1. Ti$_3$HfCN$_3$ in R3m, (11$\bar{2}$0)-oriented surface, 4.6 Å film: DFT (PBE) work function Φ 3.40 eV
2. Mg$_2$SSe in P$\bar{4}$m2, arsenic on the selenium site (AsSe), 1 in 8: PBEsol+D3(BJ) (remark: doubtful: it includes the strain energy of another functional's geometry) substitutional energy 3.14 eV
3. bcc Mo, (110)-oriented surface, 6.6 Å film: r2SCAN meta-GGA average nearest-neighbor distance ⟨d$_{NN}$⟩ 2.661 Å, separation of the film's two opposite outermost atomic planes 4.289 Å, shortest interatomic distance 2.661 Å
4. WP in P$\bar{6}$m2: DFT (PBEsol) V/N 14.3 Å^3/atom [experiment: WP (Pnma): volume = 14.39 Å³/atom (diffraction)]
5. L11 NiCu in R-3m: RPBE ⟨v$_F$⟩ 3.535 10⁵ m/s
6. face-centered cubic Zr, (001)-oriented surface, 9.1 Å film: r2SCAN meta-GGA work function Φ 3.91 eV [experiment: Zr (P63/mmc): work function = 4 eV (approximate mid-value of reported values)]
7. hexagonal InGaO3 in P63/mmc, (10-10) surface, 5.8 Å film: PBEsol+D3(BJ) (remark: doubtful: it includes the strain energy of another functional's geometry) surface formation energy 1.44 J m⁻²
8. VAg3 in Pm-3m, (111) surface, 7.2 Å film: DFT-LDA work function Φ 4.51 eV